manganese metal [Im$\bar{3}$m]
functional: PBEsol
remark: not the ground state
total magnetic moment per atom: 0.76 Bohr magnetons per atom

MnFePtNi$_{5}$ [P4/mmm], -1% biaxial strain in the (100) plane
functional: optB88-vdW
total magnetic moment per atom: 1.20 Bohr magnetons per atom

CsLiVO$_{3}$ [Cmcm]
functional: PBE+U
total magnetic moment per atom: 0.17 Bohr magnetons per atom

Ti2Cr2AlN3 [P63mc]
functional: optB88-vdW
total magnetic moment per atom: 0.46 Bohr magnetons per atom

L21 MnFe$_{2}$Al, on the lattice of VFe2Al
functional: PBE
total magnetic moment per atom: 0.50 Bohr magnetons per atom
measured: unstrained MnFe2Al (L2_1, Fm-3m): saturation moment per atom = 0.395 μB

TiCuSb [P6$_{3}$/mmc], on the lattice of TiCuBi
functional: PBE
remark: doubtful
total magnetic moment per atom: 0.00 Bohr magnetons per atom

InCo3BiS2 [R-3m], +3% biaxial strain in the (0001) plane
functional: PBEsol
total magnetic moment per atom: 0.12 Bohr magnetons per atom

BaYMn$_{2}$O$_{5}$ [P4/mmm], -2.4% uniaxial strain along [001]
functional: PBEsol
remark: not the ground state
total magnetic moment per atom: 0.81 Bohr magnetons per atom
measured: unstrained BaYMn2O5 (P4/nmm): saturation moment per atom = 0.1056 μB (powder, magnetization)

ScFeGe [P-62m]
functional: r2SCAN
total magnetic moment per atom: 0.90 Bohr magnetons per atom

ferric titanate [Cmc2$_{1}$]
functional: PBE
total magnetic moment per atom: 0.00 Bohr magnetons per atom

L12 CoNi$_{3}$
functional: LDA
total magnetic moment per atom: 0.92 Bohr magnetons per atom
measured: Co0.25Ni0.75 (alloy, Fm-3m): saturation moment per atom = 0.89 μB

Ba$_{2}$Eu$_{2}$As$_{2}$O [Cmce]
functional: PBE+U
total magnetic moment per atom: 2.00 Bohr magnetons per atom

IrMn [P4/mmm], -1.2% biaxial strain in the (001) plane
functional: LDA
total magnetic moment per atom: 0.00 Bohr magnetons per atom

Mn2P2S3Se3 [R3]
functional: PBE
total magnetic moment per atom: 0.00 Bohr magnetons per atom

Ge$_{2}$Cr$_{2}$O$_{5}$ [P$\bar{3}$m1]
functional: rev-vdW-DF2
total magnetic moment per atom: 0.53 Bohr magnetons per atom

Mn$_{2}$Te$_{3}$O$_{9}$ [P6$_{3}$/m]
functional: PBE+U
total magnetic moment per atom: 0.57 Bohr magnetons per atom